DFT results

crystal & symmetry & theory & result & lab value \\
\hline
B2 ScCu & Pm3̄m & r²SCAN+rVV10 & E_f -0.26 eV per atom & - \\
LBO (LiB3O5) & Pna21 & PET-OMATPES (a learned potential that was trained on r²SCAN), at its own relaxed structure and not DFT's & cell volume per atom 8.8 Å³ per atom & volume = 9.02 Å³/atom (148 K, diffraction) \\
ScAu₂ & I4/mmm & GGA-PBE & cell volume per atom 18.7 Å³ per atom & - \\
WOCl₄ & I4 & vdW-DF3-opt2 & cell volume per atom 22.8 Å³ per atom & volume = 23.94 Å³/atom (diffraction) \\